Simulation summary

GW (G0W0@r2SCAN) predicts that scheelite-type CaMoO4 (I41/a) has a calculated minimum direct band gap of 5.71 eV, a VBM quasiparticle weight Z of 0.76, a quasiparticle renormalization factor Z at the CBM of 0.79, a calculated fundamental gap including spin–orbit effects of 5.70 eV and a calculated min. direct gap (incl. SOC) of 5.70 eV. As measured, CaMoO4 (I41/a) has a band gap of 4.76 eV (single crystal, optical absorption edge) and a band gap of 4.5 eV (tetragonal scheelite, single crystal, optical absorption).
HSE06 predicts that InSe2O5F (C2221) has a calculated minimum direct band gap of 4.98 eV and a calculated fundamental gap including spin–orbit effects of 4.78 eV.
HSE06 predicts that C4H8AgN3S (P21/m) has a calculated minimum direct band gap of 4.77 eV and a calculated fundamental gap including spin–orbit effects of 4.71 eV.
HSE06 predicts that Tl3SeF (P21/m) has a calculated minimum direct band gap of 1.42 eV, a calculated fundamental gap including spin–orbit effects of 0.35 eV and a calculated min. direct gap (incl. SOC) of 1.29 eV.
r2SCAN gives SnSi2S6 (C2/c) a calculated minimum direct band gap of 2.25 eV and a calculated fundamental gap including spin–orbit effects of 2.04 eV.
HSE06 predicts that Cs3Au2Br11 (P21/c) has a calculated minimum direct band gap of 2.23 eV, a calculated fundamental gap including spin–orbit effects of 2.10 eV and a calculated min. direct gap (incl. SOC) of 2.18 eV.
r2SCAN+rVV10 predicts that Sr3GeP4 (Pnma) has a calculated minimum direct band gap of 0.96 eV.
GW (G0W0@HSE06) gives Cu2CrSe4 (I-42m) a calculated minimum direct band gap of 1.06 eV, a VBM quasiparticle weight Z of 0.74, a quasiparticle renormalization factor Z at the CBM of 0.69 and a calculated min. direct gap (incl. SOC) of 1.05 eV.
HSE06 predicts that MgMnGe2O6 (P21/c) has a calculated minimum direct band gap of 2.80 eV.
HSE06 gives SrZnSn(PO4)2 (P-1) a calculated minimum direct band gap of 4.52 eV, a calculated fundamental gap including spin–orbit effects of 4.51 eV and a calculated min. direct gap (incl. SOC) of 4.51 eV.
r2SCAN+rVV10 predicts that C20H30Br2Th (Fmm2) has a calculated minimum direct band gap of 3.06 eV and a calculated fundamental gap including spin–orbit effects of 3.01 eV.
HSE06 predicts that K2TcO4 (C2/m) has a calculated minimum direct band gap of 1.98 eV.
HSE06 gives K3AgMg2F9 (C2/m) a calculated minimum direct band gap of 2.56 eV.
HSE06 predicts that dolomite-type SrMg(CO3)2 has a calculated minimum direct band gap of 7.27 eV and a calculated fundamental gap including spin–orbit effects of 7.06 eV.
HSE06 gives InAlSe2 (C2/c) a calculated minimum direct band gap of 0.98 eV and a calculated fundamental gap including spin–orbit effects of 0.56 eV.
HSE06 gives C18H17FO4 (P-1) a calculated minimum direct band gap of 2.56 eV and a calculated fundamental gap including spin–orbit effects of 2.54 eV.